Computed values

tetragonal SrHfO3 [P4mm, #99] was studied in WC, where its computed Eg (direct) equals 4.121 eV. As measured, SrHfO3 (Pnma) has a band gap of 6.1 eV (film, spectroscopic ellipsometry). trigonal SiC [P3m1, #156] (-1% [1-100] uniaxial strain) was studied in DFT-LDA, where its computed Eg (direct) equals 2.788 eV. Measurements on unstrained SiC (3C, F-43m) find a smallest direct gap of 6.0 eV (298 K). Ca3YNP2 [Immm] was studied in WC, where its computed Eg (direct) equals 0.784 eV. Within WC, YBO2Se [Cmc21] (-1.2% uniaxial strain along [010]) is found to have a computed Eg (direct) of 2.733 eV. Within HSE06+D3(BJ), CdI2-type SiS2 is found to have a computed Eg (direct) of 2.881 eV. Within DFT (PBEsol), HgN2 [C2/m] (at 0.5 GPa) is found to have a computed Eg (direct) of 0.451 eV. Cd2Zn5S7 [R3m] was studied in hybrid DFT (HSE06), where its computed Eg (direct) equals 2.639 eV. orthorhombic AgInS2 was studied in hybrid DFT (HSE06), where its computed Eg (direct) equals 1.649 eV and its median energy of optical transitions equals 6.508 eV. Experiment gives AgInS2 (Pna21) a band gap of 1.96 eV (orthorhombic, single crystal). Within HSE06+D3, In3GaSe4 [R3m] (+2% biaxial strain in the (0001) plane, other dimensions held) is found to have a computed Eg (direct) of 0.897 eV, a strain energy of 5.890 meV/atom and an average in-plane stress (σxx + σyy)/2 (tensile > 0) of 1.675 GPa. Within AM05, orthorhombic CsKMg2BiSb [Aem2, #39] is found to have a computed Eg (direct) of 0.797 eV. hexagonal ordered Ge0.75Si0.25C [P-6m2, #187] was studied in hybrid DFT (HSE06), where its computed Eg (direct) equals 2.261 eV. Within hybrid DFT (HSE06), CaAgSb [Pnma] (+1.5% biaxial strain in the (001) plane, other dimensions held) is found to have a computed Eg (direct) of 0.840 eV, a median energy of optical transitions of 3.314 eV, a strain energy of 3.891 meV/atom and an average in-plane stress (σxx + σyy)/2 (tensile > 0) of 1.692 GPa. Within M05-2X, tetragonal AuAlS2 [P42/m, #84] is found to have a computed Eg (direct) of 6.946 eV. rhombohedral Y6WS12 [R-3, #148] was studied in hybrid DFT (HSE06), where its computed Eg (direct) equals 1.410 eV. SnPt3S8 [C2/m] was studied in rev-vdW-DF2, where its computed Eg (direct) equals 0.868 eV. rhombohedral CdAl4Sb4S [R3m, #160] was studied in hybrid DFT (HSE06), where its computed Eg (direct) equals 1.344 eV and its orientationally averaged effective hole mass (harmonic average) equals 0.234 m_e.